When CuAu-ordered copper indium disulfide is calculated with WC, the V/N is 21 Å3/atom. In experiments on CuInS2 (I-42d), the volume is 21.20 Å³/atom (diffraction).

When trigonal MgCd<sub>2</sub>Zn<sub>5</sub>O<sub>8</sub> in P3m1 is calculated with mBJ, the harmonic mean of the directional hole effective masses is 1.347 m0.

We ran PET-OMat-S (machine-learned potential) on monoclinic In<sub>2</sub>Ga<sub>2</sub>AsP<sub>2</sub>Sb in P2 and found that its Hill-averaged shear modulus G<sub>H</sub> is 30.73 GPa, its VRH-averaged elastic modulus E is 77.53 GPa, its maximum zone-centre vibrational frequency of the computational cell is 292.8 1/cm, its ΔE<sub>mix</sub> vs. Cmm2 In<sub>2</sub>Ga<sub>2</sub>P<sub>3</sub>Sb and Cmm2 In<sub>2</sub>Ga<sub>2</sub>As<sub>3</sub>Sb is 2.668 meV atom⁻¹, its polycrystalline Poisson's ratio ν (Hill average) is 0.261 and its Vickers hardness predicted by an empirical model is 4.641 GPa.

We ran rev-vdW-DF2 on orthorhombic FeBr<sub>4</sub> in Cmmm and found that its calculated band gap is 0.0 eV.

We ran AM05 on rhombohedral BaTiO3 in R3m and found that its calculated band gap is 2.4 eV. Experiment gives BaTiO3 (P4mm) a band gap of 3.3 eV (n-type).

We ran GGA-PBEsol on CdBeSSe in Pmn21 (+0.8% biaxial strain in the (001) plane) and found that its calculated band gap is 1.9 eV.

We ran LDA on TaRh2B4 in Immm and found that its density of states within about 0.2 eV of the Fermi energy is 0.219 states/eV per atom.

We ran HSE12 on monoclinic Au<sub>2</sub>Ag<sub>8</sub>InSb in C2/m (at 10 GPa) (remark: doubtful) and found that its density of states within about 0.4 eV of the Fermi energy is 0.184 states/eV per atom.

We ran r²SCAN on BaSrHf2O6 in R3 (at 2.5 GPa) and found that its static dielectric constant is 12.

When Cs2PdS2 in Immm is calculated with RPA@r²SCAN, the enthalpy of formation is -1.1 eV/atom.

When CuO in P42/mmc (-0.8% uniaxial strain along [100]) is calculated with HSE06, the calculated band gap is 0.0 eV.

When rhombohedral PbHfO<sub>3</sub> (lead hafnium oxide) in R3c is calculated with r²SCAN, the ⟨ε<sub>∞</sub>⟩ is 5.420, the orientationally averaged refractive index in the long-wavelength limit is 2.328 and the linear birefringence (e-ray index minus o-ray index) is -0.037.

We ran MACE-MPA-0 (machine-learned potential) on monoclinic Pd<sub>3</sub>Sn<sub>4</sub> in C2/m and found that its V/N is 21 Å3/atom.

We ran GGA-PBEsol on Ba2Ge in Fm-3m and found that its polycrystalline longitudinal sound velocity is 2.761 km s⁻¹, its aggregate shear-wave velocity V<sub>S</sub> is 1.466 km s⁻¹ and its Debye characteristic temperature from elastic data is 142.1 K.

We ran GGA-PBEsol on trigonal RbCsPtC<sub>2</sub> in P3m1 and found that its V/N is 27 Å3/atom.

When Hf2ZrGa3 in Cmmm is calculated with HSE06, the lowest optical-branch frequency at the BZ center (negative for an imaginary mode) is 115.7 1/cm.

When villiaumite (sodium fluoride) (-3% biaxial strain parallel to (111)) is calculated with HSEsol, the calculated band gap is 8.7 eV. Experiment gives unstrained NaF (Fm-3m) a band gap of 11.0 eV.

When monoclinic AuZrPO<sub>5</sub> in C2/c is calculated with r²SCAN+D3(BJ), the electron band mass is 0.73 m0.

When tetragonal YScO<sub>2</sub>H<sub>2</sub> in P-4m2 is calculated with GGA-PBEsol, the V/N is 11 Å3/atom.

We ran WC on tetragonal AgZnVO<sub>4</sub> in I-4 (remark: doubtful: it includes the strain energy of another functional's geometry) and found that its enthalpy of formation is -1.6 eV/atom.

We ran PBEsol+D3(BJ) on tetragonal Li<sub>2</sub>BaSe<sub>2</sub> in I4/mmm and found that its V/N is 21 Å3/atom.

We ran GGA-PBEsol on rhombohedral Sc<sub>2</sub>SeS in R-3m and found that its Debye characteristic temperature from elastic data is 418.6 K.

When hexagonal CaSiTeO<sub>6</sub> in P-6c2 is calculated with r²SCAN+D3(BJ)-ATM (remark: without LO-TO splitting), the highest optical phonon frequency at Γ is 832 1/cm.

When tetragonal Sr<sub>3</sub>Al<sub>2</sub>O<sub>6</sub> (tristrontium aluminate) in I4/mmm is calculated with HSE06, the calculated band gap is 3.6 eV. In experiments on Sr3Al2O6 (Pa-3), the band gap is 6.3 eV.

When trigonal TiMo<sub>3</sub>Si<sub>2</sub>C<sub>6</sub> in P3m1 (+0.75% [0001] uniaxial strain) is calculated with HISS+SOC, the calculated band gap is 0.0 eV.

When L12 Fe3Ga in Pm-3m (+3% shear strain between [001] and [110]) is calculated with HSE06, the density of states within about 0.2 eV of the Fermi energy is 0.436 states/eV per atom, the spin polarization near the Fermi level is -41.96 %, the largest local magnetic moment (spin contribution) is 3.006 Bohr magnetons, the E<sub>strained</sub> − E<sub>unstrained</sub> is -3.926 meV atom⁻¹ and the shear stress is 0.469 GPa. Experimentally, unstrained Fe3Ga (Fm-3m) has an ordered moment of 1.7 μB (for Fe).

When tetragonal HfTiZn<sub>2</sub> in P4mm (cell parameters taken from HfTiAg<sub>2</sub>) is calculated with r²SCAN, the mean nearest-neighbor separation is 2.803 Å and the Zn-site bond distance averaged over the first neighbor shell is 2.948 Å.

When monoclinic PdNiTe<sub>4</sub> in P2/m (shear strain of +2.25% between the [001] and [010] directions) is calculated with HSE06+D3(BJ) (remark: without LO-TO splitting), the highest optical phonon frequency at Γ is 241 1/cm.

We ran HSE06 on trigonal Cu<sub>2</sub>AuSn<sub>2</sub> in P3m1 and found that its V/N is 19 Å3/atom.

When tetragonal TaTiSb in P4/nmm is calculated with GGA-PBEsol, the lowest optical-branch frequency at the BZ center (negative for an imaginary mode) is 42.08 1/cm.

When hexagonal NaAuI<sub>2</sub> in P6<sub>3</sub>/mmc is calculated with PET-OMAD-S (machine-learned potential) (remark: without LO-TO splitting), the highest optical phonon frequency at Γ is 214 1/cm.

When orthorhombic GaAsO<sub>4</sub> (gallium(III) arsenate) in C222<sub>1</sub> is calculated with r²SCAN, the bulk modulus is 19 GPa.